Simulation summary

[LDA] TaPF (P3m1): volume = 15.4 Å³/atom
[GGA-PBE] cubic double perovskite BYNO, ε_biax = +0.5% in the (111) plane: lattice constant a = 8.524 Å, density = 5.924 g/cm³, mean distance to the nearest neighbour = 2.231 Å, shortest distance from Nb to its first shell of neighbours = 2.011 Å, longest distance from Nb to its first shell of neighbours = 2.011 Å, strain normal to the (111) plane = -0.412 %; vs expt.: unstrained Ba2YNbO6 (Fm-3m): a = 8.436 Å, density 6.11 g/cm³
[rev-vdW-DF2] SnPb₃O₄ (I4mm), ε_biax = -1.2% in the (001) plane: lattice constant a = 5.560 Å, lattice constant c = 10.18 Å, density = 8.488 g/cm³, mean distance to the nearest neighbour = 2.255 Å, shortest distance from O to its first shell of neighbours = 2.205 Å, longest distance from O to its first shell of neighbours = 2.341 Å
[PET-OMat-S (machine-learned potential)] In₂AlN₂P (Pm): bulk modulus = 98 GPa
[RPBE] NbMo (R3̄m): volume = 17.6 Å³/atom
[GGA-PBEsol] ordered Ge₀.₂₅Si₀.₇₅O₂ (Immm): calculated band gap = 3.65 eV
[GGA-PBEsol] In₂GaAlN₄ (Cm): calculated smallest direct gap = 0.720 eV
[SCAN] Sn₂Pb₃Si₃ (Pm), ε_biax = -1.6% in the (001) plane: density of states within about 0.2 eV of the Fermi level = 0.393 states/eV per atom
[GGA-PBE] Ba₂TiSnO₆ (P4/mmm), uniaxial strain ε = +2% along [001]: calculated smallest direct gap = 2.524 eV
[PET-MAD-S 1.6 (machine-learned potential)] W₄GaTe₈ (F4̄3m) (remark: without LO-TO splitting): top optical phonon = 255 cm-1
[GGA-PBEsol] In₂VPO₈ (Amm2), ε_biax = +3.6% in the (001) plane (remark: doubtful): hole mass (harmonic mean over directions) = 1.626 m_e
[PET-MAD-S 1.6 (machine-learned potential)] InAl2BP4 (R3m): energy of formation = -0.32 eV/atom
[SevenNet-0 (machine-learned potential)] ordered Co₂Si₀.₂₅Ge₀.₇₅ (P6̄m2): volume = 11.4 Å³/atom
[vdW-DF] copper pyrovanadate (C2/m) (remark: doubtful: it relaxed to a cell whose proportions differ from the given one's by over 8%): largest spin moment on one atom = 0.001 μB; vs expt.: Cu2V2O7 (Fdd2): ordered moment 0.84 μB (for Cu, 5 K, neutron powder diffraction)
[SCAN] Ti8Si5Ge3 (Pm), -1% biaxial strain in the (001) plane: density of states within about 0.4 eV of the Fermi level = 0.499 states/eV per atom
[PET-OMat-S (machine-learned potential)] Zr₄CN₃ (Pm3̄m), at 7.5 GPa: longitudinal speed of sound in a polycrystal = 8.120 km/s, transverse speed of sound in a polycrystal = 4.679 km/s, elastic Debye temperature = 675.9 K